Crystal	Symmetry	System	expt.	Theory	Result
NdCo2Ga4	Cmcm, no. 63	-	-	PBE	lattice constant a 15.03 angstrom; b lattice parameter 6.020 angstrom; c-axis lattice parameter 5.294 angstrom
ordered Sn0.6Ge0.4	P4/mbm, no. 127	-0.5% uniaxial strain parallel to [110]	-	GFN1-xTB (tight binding)	cell volume per atom 18.5 Å³/atom
ordered InP0.25As0.5Sb0.25	P3m1, no. 156	P3m1 ordered phase, 10% dissimilar pairs	-	r²SCAN	formation energy from the elements -0.31 eV/atom
rock salt boron nitride	-	-	BN (hexagonal layered, P63/mmc): smallest direct gap 6.36 eV (film, 300 K, photocurrent excitation spectroscopy)	non-SCC DFTB+LJ (tight binding)	calculated direct band gap 5.536 eV